DFT results

Heusler Co2TiSn [Fm-3m, No. 225]; r2SCAN0; m_spin(Co) 1.70 μ_B; m_spin(Ti) 0.79 μ_B [measured: ordered moment = 1.03 μB (for Co, Moment per Co)]
delta-Y2S3 [P21/m]; PBE0; calculated bandgap energy 3.08 eV [measured: band gap = 2.58 eV (monoclinic)]
Cs2CdSn3Se8 (cesium cadmium tin selenide) [P212121, No. 19]; B3LYP (remark: it relaxed far from the starting structure); unit-cell edge length a 8.251 Å; lattice parameter b 14.694 Å; c-axis lattice parameter 19.291 Å [measured: a = 7.934, b = 12.734, c = 18.539 Å (293 K, diffraction, on the paper's own axes)]
bromellite (BeO); HSE06; volume per atom 6.8 Å³ per atom [measured: volume = 6.90 Å³/atom (diffraction)]